First-principles data

## LiZnBe2AlS5 (space group Cmc21)
HSE06 results
theoretical minimum direct energy gap: 4.34 eV

## KYZnTe3 (space group Cmcm)
G0W0 with spin-orbit coupling results
theoretical electronic band gap: 2.45 eV

## CdScHf2N2 (space group P63/mmc), (10-10) surface
r2SCAN results
work function Φ: 3.67 eV

## Ti2VPbSnC2 (space group P3m1)
r2SCAN results
remark: the magnetic order is undecided
maximum local magnetic moment: 0.08 μ_B
saturation magnetisation μ_0M_s: 0.04 T
absolute value of the spin polarization at E_F: 5 %
energy advantage of parallel spin alignment over the best alternative arrangement: 2.1 meV per magnetic atom

## Pt5Te7 (space group P3m1)
r2SCAN+D4 results
formation energy from the elements: -0.20 eV/atom

## (210) VW4Ge2Si surface (space group I4/mcm)
r2SCAN results
work function Φ: 4.60 eV

## KInMo3O8 (space group P63mc)
HSE06 results
theoretical minimum direct energy gap: 1.84 eV

## (100) V6WRu surface (space group I4/mmm)
r2SCAN results
surface energy per unit area: 2.97 J m⁻²

## KCdZn2(BO3)2F (space group P-31c)
r2SCAN results
average volume per atom: 12.7 Å^3/atom
experiment: volume 12.81 Å³/atom (295 K, diffraction)

## weberite-type Gd3NbO7 (space group Cmcm)
HSE06 results
theoretical electronic band gap: 4.30 eV

## LiTi5O4 (space group P63/mmc)
r2SCAN+rVV10 results
formation energy from the elements: -2.35 eV/atom

## YCuSe2 (space group P3m1)
DD-RSH-CAM with spin-orbit coupling results
theoretical electronic band gap: 2.14 eV

## ordered Ge0.5Si0.5Se2 (space group I-4)
r2SCAN results
net magnetization: 0.00 μ_B/atom

## FeTeSe (space group P212121)
r2SCAN results
density: 6.47 g/cm³
E_compound − E_competing phases: 112 meV/atom
E_coh: 3.32 eV/atom
density of states at the Fermi level: 0.20 per eV per atom

## MnZn2P2 (space group P-3m1), interstitial H
r2SCAN results
relaxation volume of one H interstitial: 7.4 Å^3
change in total magnetic moment of the cell on adding one H atom: 0.12 μ_B

## NaMg2Al2SbTe4 (space group C2), start: r²SCAN
GW (G0W0 from r2SCAN) results
theoretical electronic band gap: 3.38 eV